C11H12O5 (P1): theory against experiment

Volume: calculated: r2SCAN+rVV10 8.46 Å³/atom | lab: 9.26 Å³/atom (291 K, diffraction)